DFT results

We ran r2SCAN+D4 on Li₂AuBi (No. 62) and found that its enthalpy of formation is -0.49 eV/atom.
We ran DFT-r2SCAN on Gd₂Zn₂O₅ (No. 12) and found that its mass per unit volume is 7.44 g cm⁻³, its ΔE vs. competing phases is 50 meV atom⁻¹ and its cohesive energy E_c is 5.54 eV/atom.
When MnF₃ (No. 15) is calculated with DFT-HSE06, the net magnetization is 1.00 μ_B/atom.
We ran DFT-r2SCAN on Hf2Ti3Co8In3 (Pm-3m) and found that its site magnetic moment (max.) is 1.25 μ_B, its μ_0M_s is 0.00 T, its absolute spin polarisation at the Fermi level is 0.00 % and its energy by which FM order is favored over the best competing order is -7 meV per magnetic atom.
We ran r2SCAN+rVV10 on MgSnBi2 (P2/m) and found that its average volume per atom is 35.5 Å3/atom.
When Au₂Sc₂SnS₄ (No. 8) is calculated with PET-MAD, harmonic, on a structure that the potential relaxed and DFT didn't, the lowest zone-center optical phonon frequency (MLIP, imaginary shown as negative) is 7 cm⁻¹, the highest zone-centre mode wavenumber from an ML force field neglecting LO/TO splitting is 369 cm⁻¹, the MLIP-predicted frequency of the softest cell-doubling mode (negative for an unstable mode) is 4 cm⁻¹, the most negative phonon frequency (MLIP, 0 if no imaginary modes) is 0 cm⁻¹, the upper limit of the phonon spectrum predicted by an ML potential is 369 cm⁻¹ and the MLIP-predicted mean phonon wavenumber is 170 cm⁻¹.
We ran r2SCAN+U on Ba2MnF7 (Cc) and found that its enthalpy of formation is -3.68 eV/atom.
When SbSe₂ (No. 12) is calculated with r2SCAN+rVV10, the enthalpy of formation is -0.22 eV/atom.
When Ti₂RuSi (No. 36) is calculated with DFT-r2SCAN, the mass per unit volume is 6.35 g cm⁻³, the ΔE vs. competing phases is 198 meV atom⁻¹, the cohesive energy E_c is 5.74 eV/atom and the density of states at the Fermi level is 0.43 per eV per atom.
We ran DFT-r2SCAN on Ga₄Sb₂O₉ (No. 55) and found that its average volume per atom is 12.8 Å3/atom.
We ran DFT-r2SCAN on Sc2Fe2CoRu (C2/m) and found that its mass per unit volume is 6.66 g cm⁻³, its ΔE vs. competing phases is 41 meV atom⁻¹, its cohesive energy E_c is 5.05 eV/atom and its density of states at the Fermi level is 0.46 per eV per atom.
When the (112) α-MnSO₄ surface is calculated with r2SCAN+U, the surface energy γ is 0.51 J/m^2.
We ran DFT-r2SCAN on Pt2MnAl (I4/mmm) and found that its enthalpy of formation is -0.88 eV/atom.
We ran DFT-PBEsol on AgSbS₂ (No. 91) and found that its average volume per atom is 20.8 Å3/atom. Experiment gives AgSbS2 (C2/c) a volume of 23.17 Å³/atom (diffraction).
We ran DFT-r2SCAN on Ga₅C₄ (No. 14) and found that its mass per unit volume is 4.67 g cm⁻³, its ΔE vs. competing phases is 50 meV atom⁻¹, its cohesive energy E_c is 4.91 eV/atom and its density of states at the Fermi level is 0.21 per eV per atom.
We ran DFT-PBEsol on the (001) Mg₂Pd₂H surface (No. 64) and found that its work function φ is 4.20 eV.